First-principles data

crystal  symmetry  functional  volume per atom [Å^3/atom]  lab value
niggliite (PtSn)  -  BEEF-vdW  21.4  volume 19.78 Å³/atom (diffraction)
witherite (BaCO3)  Pnma  vdW-DF-cx  14.9  volume 15.19 Å³/atom (diffraction)
C15 LaRh2  Fd-3m  BLYP  20.2  volume 18.49 Å³/atom (diffraction)
Dy4GaSbS9  Aea2  HSE06  21.9  volume 21.73 Å³/atom (293 K, diffraction)